DFT results

## B2 NiMn (Pm-3m)
MACE-MPA-0 (machine-learned potential) results
polycrystalline longitudinal sound velocity: 5.774 km s⁻¹
S-wave velocity of the polycrystalline material: 3.002 km s⁻¹
Debye temperature ΘD from the average sound velocity: 429.5 K
observed: NiMn (L1_0, P4/mmm): Debye temperature 422 K (calorimetric, low-temperature specific heat)

## RbK₂Co₂O₄ (F222)
r2SCAN results
highest spin magnetic moment among all atomic sites: 2.750 μB

## In₂PO₅ (P-1), -1% biaxial strain parallel to (001)
MACE-MPA-0+D3(BJ) (machine-learned potential) results
atomic volume: 12.7 Å³/atom
observed: unstrained In2PO5 (P-1): volume 12.28 Å³/atom (diffraction)

## Ta₃AlC₂ MAX phase
PBEsol+SOC results
electronic density of states near the Fermi level (within about 0.4 eV): 0.212 states/eV per atom

## HfSiO4 (R-3m)
PBEsol results
E_f: -2.57 eV atom⁻¹
observed: HfSiO4 (I41/amd): formation enthalpy -2050 kJ/mol (powder, 298 K, drop solution calorimetry)

## Pt₃S₂Se₄ (P-3m1), +1.5% [11-20] uniaxial strain, lateral dimensions fixed
optB88-vdW results
remark: doubtful
electronic density of states near the Fermi level (within about 0.2 eV): 0.165 states/eV per atom

## La₂ScBiO₆ (Fm-3m)
MACE-MPA-0 (machine-learned potential) results
E_f: -2.59 eV atom⁻¹

## RuCoNi2Si8 (Cm), +2% uniaxial strain along [100]
r2SCAN results
electronic density of states near the Fermi level (within about 0.4 eV): 0.259 states/eV per atom

## magnesium metagermanate (R32)
PBE results
compression modulus: 171 GPa
observed: MgGeO3 (R-3): bulk modulus 180 GPa (single crystal, high-pressure single-crystal X-ray diffraction)

## Hf₃ZrS₄Se₄ (P3m1), +2.4% (0001) biaxial strain, out-of-plane dimension fixed
PBE+D3(BJ) results
CBM effective mass: 0.63 m0

## neodymium antimonide (I4/mmm)
PBEsol results
unit cell dimension a: 4.466 Å
lattice constant c: 6.304 Å
ρ_calc: 7.025 g/cm^3
mean nearest-neighbour distance: 3.152 Å
shortest Sb nearest-neighbour distance: 3.152 Å
distance from antimony to the furthest atom in its first coordination sphere: 3.158 Å

## AuInSeTe (R3m)
SevenNet-0 (machine-learned potential) results
shear modulus (VRH average): 6.83 GPa
E_Hill: 18.73 GPa
c11: 47.80 GPa
c12: 27.93 GPa
c13: 12.56 GPa
c33: 28.82 GPa

## MoNbTi₂O₈ (C2/m)
r2SCAN results
net magnetization: 0.25 Bohr magnetons per atom

## TlAlPAs (Cc)
PET-OMat-S (machine-learned potential) results
shear modulus (VRH average): 30.83 GPa
E_Hill: 78.28 GPa
Voigt-Reuss-Hill Poisson ratio ν_VRH: 0.270
polycrystalline longitudinal sound velocity: 4.230 km s⁻¹
S-wave velocity of the polycrystalline material: 2.376 km s⁻¹
Debye temperature ΘD from the average sound velocity: 267.0 K

## In₂Al₅P₇ (R3m)
PET-OMAD-S (machine-learned potential) results
c44: 31.81 GPa
Voigt-Reuss-Hill Poisson ratio ν_VRH: 0.293
empirical Vickers hardness estimate: 5.567 GPa
polycrystalline longitudinal sound velocity: 6.311 km s⁻¹
S-wave velocity of the polycrystalline material: 3.413 km s⁻¹
Debye temperature ΘD from the average sound velocity: 406.0 K

## SiGe5P8 (Pm), at 2 GPa
PBE results
atomic volume: 22.5 Å³/atom

## wurtzite ZnTe (P63mc), +1.5% biaxial strain in the (0001) plane
bond-order (force field) results
strain energy per atom: 3.689 meV/atom
average of the two in-plane principal stresses (tension taken as positive): 1.376 GPa

## wurtzite cadmium selenide (P6₃mc)
SevenNet-l3i5 (machine-learned potential) results
min. optical phonon freq. at Γ (imag. as negative): 33.80 cm-1

## AlBN2 (Cm), +4.5% uniaxial strain along [010]
CHGNet 0.3.0 (machine-learned potential) results
atomic volume: 9.0 Å³/atom

## GeSc₂Se₂Te₂ (Imm2), -1% axial strain in the [001] direction
PBE results
unit cell dimension a: 5.666 Å
unit-cell edge length b: 5.816 Å
lattice constant c: 11.27 Å
ρ_calc: 5.149 g/cm^3
mean nearest-neighbour distance: 2.712 Å
shortest Te nearest-neighbour distance: 2.840 Å

## niobium, under 6 GPa pressure
EAM (force field) results
atomic volume: 17.5 Å³/atom
observed: Nb (Im-3m) at ambient pressure: volume 18.07 Å³/atom (diffraction)

## ZrTiN₂ (P4/mmm), -1.6% biaxial strain parallel to (001)
PET-OMAD-S (machine-learned potential) results
strain energy per atom: 11.41 meV/atom
average of the two in-plane principal stresses (tension taken as positive): -11.13 GPa

## SnGeC₁₄ (P-42m)
PBE results
atomic volume: 7.7 Å³/atom

## manganese phosphorus trisulfide, isolated sheet
PBEsol results
remark: not the ground state
mean nearest-neighbour distance: 2.143 Å
thickness d from the bottommost to the topmost atom: 3.170 Å
unit cell dimension a: 5.921 Å
d_avg (S site to first-shell neighbours): 2.047 Å